Calculated properties

Compound; Space group; Method; Volume [Å³ per atom]; observed
α-MoO3; Pnma; LDA; 11.9; volume = 12.69 Å³/atom (diffraction)
WMnCo₂P₂; #31; SevenNet-l3i5 (machine-learned potential); 11.8; -
γ-TiCu; -; MACE-MPA-0 (machine-learned potential); 14.4; volume = 14.22 Å³/atom (diffraction)
ordered InTe₀.₅Se₀.₅; #31; MACE-MPA-0 (machine-learned potential); 31.8; -